Simulation summary

Compound & Symmetry & Case & Theory & Remark & Cell volume per atom [Å³/atom] & measured \\
\hline
HfNbZn6 & P4/mmm & - & HSE06 & - & 15.8 & - \\
WSeS & #12 & - & GFN1-xTB (tight binding) & doubtful: it relaxed to a cell whose proportions differ from the given one's by over 8% & 17.9 & - \\
GeSnC & #74 & - & r2SCAN & - & 20.3 & - \\
Mn8Sn & I4/mmm & - & r2SCAN & - & 11.6 & - \\
Sr$_{2}$ZnBN$_{3}$ & #123 & - & PBEsol & - & 15.5 & - \\
Zr$_{8}$Cu$_{2}$GaPd & #89 & - & r2SCAN & - & 19.7 & - \\
GdCr$_{4}$C$_{4}$ & #87 & - & SevenNet-0 (machine-learned potential) & - & 10.8 & - \\
CaZnSiGeN$_{4}$ & #82 & - & PET-OMAD-S+D3(BJ) (machine-learned potential) & - & 11.6 & - \\
K2NiPbO4 & P2/m & spins alternating (100) planes & PBEsol & - & 13.8 & - \\
SrMnAl$_{6}$ & #123 & - & LDA & - & 18.8 & - \\
PbTi$_{2}$SnO$_{6}$ & #225 & - & HSE06 & - & 12.0 & - \\
UV$_{2}$ & #227 & +4.5% uniaxial deformation along [001] & PBEsol & - & 15.8 & - \\
PdNi$_{2}$In & #119 & - & PBEsol & - & 13.6 & - \\
Ag$_{10}$AlCd & #12 & biaxial ε$_{∥}$ = -0.75%, (010) plane & r2SCAN & - & 17.2 & - \\
Ag2CaBr4 & C2/m & - & vdW-DF & - & 32.7 & - \\
ZrTiMoN$_{3}$ & #107 & - & PBEsol & - & 10.4 & - \\
Hf4InGa & Cmmm & - & PBEsol & - & 20.3 & - \\
YCoIr4 & Cmmm & at 10 GPa & PBEsol & - & 15.5 & - \\
SrCu$_{4}$Sn & #216 & - & PET-OMAD-S (machine-learned potential) & - & 16.2 & - \\
HP-clinoenstatite MgSiO$_{3}$ & - & biaxial ε$_{∥}$ = -1%, (100) plane & r2SCAN & - & 9.9 & unstrained MgSiO3 (Pbca): volume = 10.42 Å³/atom (diffraction) \\
GeS2 & I-42d & +2% biaxial strain in the (100) plane & MACE-MPA-0 (machine-learned potential) & - & 26.1 & unstrained GeS2 (I-42d): volume = 22.88 Å³/atom (diffraction) \\
TiVNb$_{16}$ & #12 & - & PBEsol & - & 17.2 & - \\
La$_{2}$BiTe & #67 & - & vdW-DF3-opt2 & - & 34.7 & - \\
Hf$_{2}$ReCo$_{3}$ & #194 & - & PBEsol & - & 13.9 & - \\